Calculated properties

Within PBE0@PBE, a sheet of Ag2BrI (P63mc) (2 layers) (remark: doubtful) is found to have a valence band maximum below the vacuum level of 7.2 eV. Within MACE-MPA-0 (machine-learned potential), S substituting for Te in ScPd5Te (P4/mmm) (1 in 4) is found to have a substitution energy E_sub of 0.6 eV. A free-standing 2D crystal of TcAg2I6 (R-3, no. 148) (2 layers) was studied in DFT (LDA), where its work function equals 5.6 eV. Within DFT (r2SCAN), a neutral vacancy on the Ti sublattice (site 1 of 2) in Ti3TaC4 (Cmmm, no. 65) (32-atom cell) (remark: doubtful: the cell's symmetry or starting geometry may have kept it from a lower structure) is found to have an average displacement of first-nearest-neighbor atoms away from the defect site of 0.066 Å and a largest atomic shift in the host crystal of 0.078 Å. InGa5NP4As (R3) was studied in GFN1-xTB (tight binding), where its enthalpy of mixing ΔH_mix from the R3 end members In6NP4As and Ga6NP4As equals -83.94 meV/atom. Nb3SBr7 (P3m1, no. 156) was studied in MACE-MPA-0+D3(BJ) (machine-learned potential), where its cell volume per atom equals 26 Å³ per atom. Zn substituting for Ga in PdNiCuGa (I-4m2) (1 in 8) was studied in DFT (r2SCAN), where its DOS near EF (about ±0.4 eV) equals 0.328 states/eV per atom. Within DFT (r2SCAN), a CuSr2(010) slab (C2/m, no. 12) (8.6 Å film) is found to have a calculated band-gap energy of 0.0 eV. a L12 Co3V(111) slab (6.0 Å film) was studied in DFT (PBEsol) (remark: doubtful), where its work function equals 5.1 eV. Within rMS-RPBEl, Sc4As3S (Cmmm, no. 65) is found to have a DOS near EF (about ±0.4 eV) of 0.252 states/eV per atom. Within hybrid DFT (HSE06), an Ir2HfSc(110) slab (P4/mmm, no. 123) (11.0 Å film) is found to have a calculated band-gap energy of 0.0 eV. a clinopyroxene ScNaGe2O6(001) slab (5.3 Å film) was studied in DFT (LDA) (remark: doubtful: it includes the strain energy of another functional's geometry), where its surface energy γ equals 1.4 J m⁻². Zr at the Gd position in cubic NiGdSb (1 in 8) was studied in HLE16 (remark: doubtful), where its total spin moment ms of the cell equals 47.78 Bohr magnetons and its largest local spin magnetic moment μ_spin equals 6.503 Bohr magnetons. Within hybrid DFT (HSE06), a neutral W antisite on the Ni site in NiRuMoW (Pmmm, no. 47) (32-atom cell) is found to have a DOS near EF (about ±0.4 eV) of 0.520 states/eV per atom. The (010) surface of LaVOSe2 (C2/m) (3.9 Å film) was studied in DFT (r2SCAN), where its magnetization M equals 0.4 Bohr magnetons per atom. Within DFT (LDA), a free-standing 2D crystal of GaCl (C2/m, no. 12) (1 layer) is found to have a hole eff. mass (directional harmonic avg.) of 0.097 m0. a Pt4Rh(110) slab (I4/m, no. 87) (8.7 Å film) was studied in DFT (PBEsol), where its DOS near EF (about ±0.2 eV) equals 1.731 states/eV per atom. Cl substituting for S (site 1 of 3) in Ag2CdSiS4 (Pmn21) (1 in 16) was studied in TM, where its calculated maximum bandgap in the neighbourhood of the Fermi energy equals 1.073 eV and its calculated HOMO-LUMO gap equals 0.000 eV. In the lab, undoped Ag2CdSiS4 (Pmn21) shows a band gap of 2.56 eV (powder, diffuse reflectance). Within hybrid DFT (HSE06), Te at the Se position (next to 1 Cd and 3 Hg) in HgCd7S6Se2 (P3m1, no. 156) (1 in 6) is found to have a calculated maximum bandgap in the neighbourhood of the Fermi energy of 0.925 eV and a calculated HOMO-LUMO gap of 0.925 eV. Within DFT (r2SCAN), a Nb3Si2(100) slab (P4/mbm, no. 127) (16.8 Å film) is found to have a DOS near EF (about ±0.2 eV) of 0.595 states/eV per atom. Within HISS, Mn4Be3Si3O12S (P-43n, no. 218) (remark: not the ground state) is found to have a calculated band-gap energy of 5.0 eV. Within r2SCAN+D3(BJ), a free-standing 2D crystal of InSbS (C2/m, no. 12) (2 layers) is found to have a valence band maximum below the vacuum level of 5.5 eV. Within DFT (LDA), a free-standing 2D crystal of PtOF2 is found to have a valence band maximum below the vacuum level of 8.8 eV. Within PET-OMAD-S (machine-learned potential), Cu substituting for Pd (site 2 of 3) in La2Pd4AuSb3 (C222) (1 in 12) (remark: doubtful: it relaxed to a cell whose proportions differ from the given one's by over 8%) is found to have a substitution energy E_sub of 0.7 eV. Within DFT (r2SCAN), Ir5Mg2B2As (P4/mbm, no. 127) is found to have a DOS near EF (about ±0.4 eV) of 0.238 states/eV per atom. The (100) surface of TiV3 (P4/nmm) (7.5 Å film) was studied in hybrid DFT (HSE06), where its DOS near EF (about ±0.2 eV) equals 0.655 states/eV per atom. The (010) surface of Sr3Pd2Sn3 (C2/m) (9.3 Å film) was studied in hybrid DFT (HSE06), where its work function equals 2.8 eV. Pd at the Cr position in cubic Laves phase Cr2Nb (1 in 16) was studied in HSEsol, where its DOS near EF (about ±0.4 eV) equals 0.716 states/eV per atom. Within hybrid DFT (HSE06), a SmKS2(11-20) slab (R-3m, no. 166) (4.1 Å film) is found to have a largest local spin magnetic moment μ_spin of 5.024 Bohr magnetons. Within hybrid DFT (HSE06), a Pb2MgS3(001) slab (Immm, no. 71) (12.2 Å film) is found to have a calculated band-gap energy of 1.9 eV. MgKSbCl6 (P312, no. 149) was studied in hybrid DFT (HSE06), where its calculated band-gap energy equals 4.3 eV. Within DFT (PBEsol), LaZnSi (P63/mmc) (remark: without LO-TO splitting) is found to have an ω_max(Γ) of 331 cm-1.